{"formula": "CsW2N6", "sg": "Fd-3m", "case": "at 10 GPa", "xc": "optB88-vdW", "calculated electronic band gap [eV]": 0.00}
{"formula": "Ba2ZrTiO6", "sg": "Fm-3m", "case": "at 20 GPa", "xc": "HSE06 hybrid DFT", "calculated electronic band gap [eV]": 4.01, "expt.": "Ba2ZrTiO6 (alloy, Pm-3m) at ambient pressure: band gap = 3.3 eV (diffuse reflectance)"}